Calculated properties

formula; symmetry; case; experimental value; method; volume [Å³ per atom]
ZrAg2BaTe4; #35; P = 2 GPa; -; PBE; 32.7
Hg2CdSe3; #44; -; -; RPBE; 31.0
Al4P2BiSb; #25; [010] axis strained uniaxially by -1.2%; -; PBEsol; 24.9
fcc Ag; -; -; volume 17.06 Å³/atom (diffraction); PBE; 17.8
Mo6CoAg; Pm-3; -0.8% biaxial strain in the (001) plane; -; EAM (force field); 15.8
SrPbTi2O6; P4/mmm; at 12 GPa; -; LAK; 11.7
ordered MgS0.5Se0.5; #115; +2% isotropic strain within the (001) plane; -; r²SCAN+rVV10; 24.3
Co3NiSi8; Cmmm; at 4 GPa; -; GFN1-xTB (tight binding); 13.5
Fe7Mn; #65; +0.5% isotropic strain within the (010) plane; -; MEAM (force field); 11.9
diamond cubic Si; #227; -; volume 20.02 Å³/atom (298 K, diffraction); PBEsol; 20.0
NaLiTaNbO6; R3; -; -; vdW-DF-cx; 11.5
ordered Sc0.625Al0.375N; #187; -; -; MACE-MPA-0 (machine-learned potential); 12.2